{"compound": "Al₄PAs₂Sb", "space_group": "Pmm2, no. 25", "method": "HSE06@PBE", "computed band gap [eV]": 1.56}
{"compound": "high quartz (silica)", "system": "-1% biaxial strain in the (0001) plane", "method": "PW91", "computed band gap [eV]": 5.63, "observed": "unstrained SiO2 (quartz, P3121): band gap = 9.0 eV (approximate)"}
{"compound": "Pb2ZrTiO6", "space_group": "P4/mmm", "method": "PBEsol", "computed band gap [eV]": 1.62}
{"compound": "wurtzite tin carbide", "system": "+1.5% biaxial strain in the (0001) plane", "method": "PBE", "computed band gap [eV]": 0.71}
{"compound": "Ca₂TiVO₆", "space_group": "P4/mmm, no. 123", "system": "at 4.5 GPa", "method": "HSE06", "computed band gap [eV]": 0.00}
{"compound": "ScNbO4", "space_group": "P-4m2", "method": "GW (G0W0 from PBE)", "computed band gap [eV]": 2.90, "observed": "ScNbO4 (P2/c): optical gap = 4.8 eV (from a fit with excitons, not a Tauc plot, at room temperature, by diffuse reflectance, on a powder)"}
{"compound": "bismuth scandate", "space_group": "P3m1, no. 156", "method": "LDA", "computed band gap [eV]": 1.47}
{"compound": "zirconium silicate", "space_group": "F-43m, no. 216", "method": "HSE06@PBE", "computed band gap [eV]": 6.45, "observed": "ZrSiO4 (phase not stated): band gap = 6.5 eV (approximate)"}
{"compound": "Al4P3Sb", "space_group": "Amm2", "method": "r²SCAN+rVV10", "computed band gap [eV]": 0.64}
{"compound": "CsSnClI₂", "space_group": "P4/mmm, no. 123", "method": "HSE06@PBE", "computed band gap [eV]": 0.83}
{"compound": "Ni₃CoAl₆", "space_group": "P3m1, no. 156", "method": "AM05", "computed band gap [eV]": 0.00}
{"compound": "Ca2LaTaO6", "space_group": "Pmm2", "system": "at 2 GPa", "method": "PBEsol", "computed band gap [eV]": 2.15}